Computed values

| crystal | symmetry | system | functional | remark | result | experimental value |
|---|---|---|---|---|---|---|
| ordered Pt2Ge0.25Si0.75 | Imm2 | at 4 GPa | AM05 | - | density of states N(E) averaged over approximately EF ± 0.4 eV 0.355 states/eV per atom | - |
| ordered Ga0.5Al0.5As0.5Sb0.5 | P3m1 | - | optB88-vdW | doubtful | G_VRH 29.44 GPa; VRH Young's modulus 74.06 GPa; elastic stiffness constant C11 90.23 GPa; elastic stiffness constant C12 37.22 GPa; elastic stiffness constant C13 21.54 GPa; elastic stiffness constant C33 118.2 GPa | - |
| ordered TiS1.5Se0.5 | - | 2D form | r²SCAN | - | work function 5.7 eV | - |
| Fe (iron) | Im-3m | - | RPBE | - | density of states N(E) averaged over approximately EF ± 0.2 eV 1.002 states/eV per atom; average band velocity magnitude at EF 3.722 10⁵ m/s; spin polarization near the Fermi level 40.54 %; highest spin moment of any atom 2.297 μB | ordered moment = 2.2 μB (for Fe, polarized neutron diffraction) |
| rutile (titanium dioxide) | - | - | GW (G0W0@PBE) | - | calculated direct band gap 3.267 eV | smallest direct gap = 3.2 eV (rutile) |
| α-quartz GeO2 | P3221 | at 4.5 GPa | GGA-PBEsol | - | unit-cell parameter a 4.771 angstrom; lattice parameter c 5.600 angstrom; ρ 4.720 g/cm3; relative volume change -9.907 % | GeO2 (alpha-quartz type, P3221) at ambient pressure: a = 4.987, c = 5.652 Å (300 K, diffraction); GeO2 (hexagonal, P3121) at ambient pressure: density = 4.25 g/cm³ (298 K) |
| AgZrS2 | R3m | - | SevenNet-l3i5 (machine-learned potential) | - | volume per atom 20 Å³/atom | - |
| SrSnO3 (strontium stannate) | Pm-3m | at 20 GPa | MACE-MPA-0 (machine-learned potential) | - | lowest optical-branch frequency at the BZ center (negative for an imaginary mode) 108.9 cm⁻¹ | - |
| Heusler LiNi2Sn | - | on the lattice of MnNi2Sn | GGA-PBE | - | elastic stiffness constant C44 66.42 GPa; highest spin moment of any atom 0.000 μB; Poisson's ratio (Hill) 0.377 | - |
| Hg2ZnTe3 | C2 | -0.5% uniaxial strain along [001] | LDA | - | calculated VBM–CBM gap 0.4 eV | - |
| Ge3SSe2 | P-3m1 | - | GGA-PBEsol | - | volume per atom 21 Å³/atom | - |
| half-Heusler niobium iron antimonide | - | - | PBEsol0 | - | calculated direct band gap 2.803 eV | - |